DFT results

formula; symmetry; system; experiment; theory; volume [Å³/atom]
layered LiO2Rh; -; -; -; PBEsol; 9.3
CaRhP; P-6m2; -; -; PET-OMat-S (machine-learned potential); 19.8
MoPt2; Immm, orthorhombic; -1% [010] uniaxial strain; unstrained MoPt2 (Immm): volume = 15.06 Å³/atom (diffraction); HSEsol+SOC; 14.5
C2GeSi5; Pmm2, orthorhombic; +2.4% [100] uniaxial strain; -; HISS; 14.8
S2TeZn3; I-4m2, tetragonal; +1.2% (001) biaxial strain; -; LDA; 21.2
BaCa3Se4; P4/mmm, tetragonal; 4 GPa; -; r2SCAN; 27.1
PdNi2InSb; P3m1; -; -; AM05; 16.0
AlB3P2Sb2; P3m1, trigonal; -; -; r2SCAN; 17.5